{"compound": "InSnTe", "space_group": "R-3m", "method": "rev-vdW-DF2", "calculated VBM–CBM gap [eV]": 0.00}
{"compound": "Hf2ZrSe2Te4", "space_group": "P3m1", "system": "+0.8% uniaxial strain along [11-20]", "method": "HSE06+D3(BJ)", "calculated VBM–CBM gap [eV]": 0.00}
{"compound": "MgVO3 (magnesium vanadium oxide)", "space_group": "Cmcm", "method": "SCAN+rVV10", "calculated VBM–CBM gap [eV]": 1.89}
{"compound": "TaV2C3 (tantalum vanadium carbide)", "space_group": "P4/nmm", "method": "HSE", "calculated VBM–CBM gap [eV]": 0.00}
{"compound": "trigonal selenium", "space_group": "P3_121", "system": "[1-100] axis strained uniaxially by -0.75%", "experimental value": "unstrained Se (grey (trigonal), P3121): band gap 1.8 eV", "method": "HSE06+D3", "calculated VBM–CBM gap [eV]": 2.09}
{"compound": "Na2HfSO6", "space_group": "R-3", "method": "HSE", "calculated VBM–CBM gap [eV]": 5.04}
{"compound": "ilmenite-type magnesium metagermanate", "system": "[0001] axis strained uniaxially by -1%", "experimental value": "unstrained MgGeO3 (Pbca): optical gap 5.68 eV (polycrystal, 295 K, diffuse reflectance)", "method": "WC", "calculated VBM–CBM gap [eV]": 3.46}
{"compound": "tetragonal zinc diphosphide", "system": "[001] axis strained uniaxially by -1.5%", "experimental value": "unstrained ZnP2 (P43212): band gap 2.1 eV (single crystal, indirect gap)", "method": "DFT-LDA", "calculated VBM–CBM gap [eV]": 1.29}
{"compound": "Ba3Lu4O9 (barium lutetium oxide)", "space_group": "R3", "system": "[1-100] axis strained uniaxially by -0.75%", "experimental value": "unstrained Ba3Lu4O9 (R3): band gap 5.64 eV (powder, diffuse reflectance)", "method": "r²SCAN", "calculated VBM–CBM gap [eV]": 3.96}
{"compound": "chalcopyrite zinc germanium arsenide", "space_group": "I-42d", "system": "+3.6% equibiaxial strain in (110), other strain components zero", "experimental value": "unstrained ZnGeAs2 (chalcopyrite, I-42d): band gap 1.15 eV (300 K)", "method": "LC-ωPBE", "calculated VBM–CBM gap [eV]": 5.05}
{"compound": "Mg2ScSn intermetallic", "space_group": "P4/mmm", "system": "pressurized to 2 GPa", "method": "GGA-PBEsol", "calculated VBM–CBM gap [eV]": 0.00}
{"compound": "MgCaAuAg intermetallic", "space_group": "F-43m", "method": "r²SCAN+SOC", "calculated VBM–CBM gap [eV]": 0.00}
{"compound": "magnesium orthogermanate (Mg2GeO4)", "space_group": "Cmc2_1", "system": "in the unit cell of Mg2SiO4", "experimental value": "Mg2GeO4 (spinel, Fd-3m): optical gap 5.1 eV (film, spectroscopic ellipsometry)", "method": "HSE", "calculated VBM–CBM gap [eV]": 6.09}
{"compound": "ordered Mg0.5Cd0.5O", "space_group": "R3m", "system": "pressurized to 8 GPa", "method": "r²SCAN+D3(BJ)", "calculated VBM–CBM gap [eV]": 1.27}
{"compound": "YAlF6 (yttrium aluminum fluoride)", "space_group": "Fm-3m", "method": "HISS", "calculated VBM–CBM gap [eV]": 10.70}
{"compound": "SrGeSSe", "space_group": "P4/mmm", "method": "vdW-DF", "calculated VBM–CBM gap [eV]": 0.95}
{"compound": "BaPd2Au intermetallic", "space_group": "R-3m", "method": "HSE", "calculated VBM–CBM gap [eV]": 0.00}
{"compound": "SnBiO2I", "space_group": "I4mm", "method": "HSE", "calculated VBM–CBM gap [eV]": 2.24}
{"compound": "NbPd3 intermetallic", "space_group": "Fmmm", "method": "OFR2", "calculated VBM–CBM gap [eV]": 0.00}
{"compound": "Sn3Si4", "space_group": "R-3m", "method": "HSE", "remark": "doubtful", "calculated VBM–CBM gap [eV]": 0.21}
{"compound": "AgAuAl2O4", "space_group": "P-6m2", "system": "+3% uniaxial strain along [0001]", "method": "GGA-PBEsol", "calculated VBM–CBM gap [eV]": 0.29}
{"compound": "Cr2O (chromium oxide)", "space_group": "P-3m1", "method": "HISS", "remark": "not the ground state; doubtful", "calculated VBM–CBM gap [eV]": 0.00}
{"compound": "W2AgRh", "space_group": "Pmm2", "system": "on the lattice of W2IrRh", "method": "HSE12", "calculated VBM–CBM gap [eV]": 0.00}
{"compound": "AgRuAu2 intermetallic", "space_group": "I-4m2", "method": "HSE12s", "calculated VBM–CBM gap [eV]": 0.00}